DFT results

r2SCAN, from the optical spectrum gives Pt3CuAl8 [I4/mmm] (wavelength: 532, thickness: 10) a plasma energy of the free electrons of 7.29 eV.
HSE06+D3 gives C4H4O2N4 [Fmmm] a formation energy of -0.37 eV per atom.
In the lab, Cs2KVF6 (Fm-3m) shows a density of 4.2 g/cm³ (elpasolite, powder). r2SCAN+rVV10 predicts that elpasolite Cs2KVF6 has a density of 4.33 g/cm³, an energy above competing phases of -52 meV/atom and a cohesive energy of 4.55 eV/atom.
DFT-HSE06 predicts that YZn3N3 [P63/m] has a formation energy of -0.46 eV per atom.
DFT-PBEsol gives SrAlGe [P6_3/mmc] a volume of 24.6 Å³ per atom.
Experimentally, BaYCuTe3 (Cmcm) has a volume of 30.44 Å³/atom (diffraction). DFT-HSE06 predicts that BaYCuTe3 [Cmcm] has a volume of 31.5 Å³ per atom.
DFT-r2SCAN gives orthorhombic ZnSiN2 [Pna21] a density of 4.91 g/cm³, an energy above competing phases of -206 meV/atom and a cohesive energy of 4.90 eV/atom.
DFT-r2SCAN gives HfTiH3 [Cmme] a density of 8.23 g/cm³, an energy above competing phases of 12 meV/atom, a cohesive energy of 4.11 eV/atom and a states at Fermi level of 0.43 per eV per atom.
r2SCAN+rVV10 gives Ba2Pd2Tl [Immm] a largest atomic moment of 0.05 μB, a magnetisation of 0.04 T, a size of the spin polarisation at Fermi level of 21 % and a lead of parallel spins over the best other order of 4.4 meV per magnetic atom.
DFT-r2SCAN gives ZrCd [P4mm] a formation energy of -0.14 eV per atom.
DFT-r2SCAN gives TiPN3 [Pmc2_1] a magnetic moment of 0.00 μB per atom.
DFT-r2SCAN predicts that Na2Pd3O4 [Immm] has a magnetic moment of 0.00 μB per atom.